First-principles data

- TaNbAsP in Cm: r2SCAN volume per atom 17 Å³ per atom
- cubic Na₃Au in Fm-3m, cubic: PBEsol volume per atom 24 Å³ per atom
- monoclinic lithium carbonate: PET-OMat-S (machine-learned potential) volume per atom 10 Å³ per atom [experiment: volume = 9.88 Å³/atom (diffraction)]
- monoclinic HfTi₂Co₃Ge₂Si in Pm, monoclinic: MACE-MPA-0 (machine-learned potential) volume per atom 14 Å³ per atom
- monoclinic ordered Sn₀.₇₅Ge₀.₂₅ in C2/c, monoclinic: PBEsol volume per atom 25 Å³ per atom
- orthorhombic CaCdS₂O₈ in Amm2, orthorhombic: PBEsol volume per atom 12 Å³ per atom
- hexagonal boron nitride (BN) in P-6m2, hexagonal: vdW-DF-cx volume per atom 9 Å³ per atom [experiment: BN (F-43m): volume = 5.91 Å³/atom (diffraction)]
- tetragonal TiTa₂N₃ in I4/mmm, tetragonal: PET-OMAD-S (machine-learned potential) volume per atom 10 Å³ per atom
- Re2RuPtSi2 in Pmn21: PBEsol volume per atom 14 Å³ per atom
- monoclinic ordered Ga₀.₆Al₀.₄P₀.₄As₀.₆ in Cm, monoclinic: PET-OMAD-S (machine-learned potential) volume per atom 22 Å³ per atom
- GeSi3 in P21/m: SevenNet-0 (machine-learned potential) volume per atom 21 Å³ per atom
- α-germanium: GFN1-xTB (tight binding) volume per atom 24 Å³ per atom [experiment: volume = 22.63 Å³/atom (298 K, diffraction)]
- trigonal ordered Sn₀.₅Si₁.₅Ge₃Pb in P31m, trigonal: PBEsol volume per atom 26 Å³ per atom
- baddeleyite-type TiO2 in P21/c: MACE-MPA-0 (machine-learned potential) volume per atom 10 Å³ per atom [experiment: volume = 8.68 Å³/atom (diffraction)]
- tetragonal Zr₄CAs₄ in I4/mmm, tetragonal: PBEsol volume per atom 26 Å³ per atom
- rhombohedral ordered In₀.₅Ga₀.₅P₀.₅Sb₀.₅ in R3m, rhombohedral: PBE+D3 volume per atom 28 Å³ per atom